crystal	symmetry	case	measured	method	remark	result
InS	-	sheet	-	HSE06	-	calculated band gap 2.95 eV
magnesium aluminate	#74	-	MgAl2O4 (Fd-3m): volume 9.87 Å³/atom (diffraction)	PBE	-	volume 9.6 Å³ per atom
Sc3GaO6	R3	+1.2% uniaxial strain along [1-100]	-	MACE-MPA-0 (machine-learned potential)	-	volume 11.5 Å³ per atom
Ba2CdGeO5	#25	at 12 GPa	-	r2SCAN	-	lattice constant a 4.008 Å; lattice constant b 8.058 Å; lattice constant c 4.188 Å; density 6.626 g/cm³; mean distance to the nearest neighbour 2.056 Å; shortest distance from O to its first shell of neighbours 1.724 Å
Ta4C5	#87	ε_biax = -1% in the (001) plane	-	SevenNet-l3i5 (machine-learned potential)	-	energy relative to the unstrained cell 4.330 meV/atom; mean in-plane stress, positive in tension -5.827 GPa
potassium hexabromorhenate	#225	in the K2ReCl6 lattice	-	PET-OMat-S (machine-learned potential)	-	longitudinal speed of sound in a polycrystal 3.098 km/s; transverse speed of sound in a polycrystal 1.510 km/s; elastic Debye temperature 165.8 K
Sr4Mg3MnF16	Cm	-	-	PBE+U	-	volume 14.3 Å³ per atom
TaSi4C5	#44	-	-	PET-MAD-S 1.6 (machine-learned potential)	-	volume 11.1 Å³ per atom
NbCrN2	P-6m2	-	-	PET-OMat-S (machine-learned potential)	-	shear modulus (Hill average) 165.2 GPa; Young's modulus (Hill average) 410.0 GPa; elastic constant C11 460.3 GPa; elastic constant C12 148.5 GPa; elastic constant C13 127.2 GPa; elastic constant C33 670.6 GPa
PbGe7	#25	-	-	GFN1-xTB (tight binding)	without LO-TO splitting	top optical phonon 223 cm⁻¹
AlInP2	#164	-	-	PBE+D3(BJ)	-	density of states within about 0.2 eV of the Fermi level 0.403 states/eV per atom
Al3P2N	Cmc21	-	-	PET-OMAD-S (machine-learned potential)	without LO-TO splitting	top optical phonon 625 cm⁻¹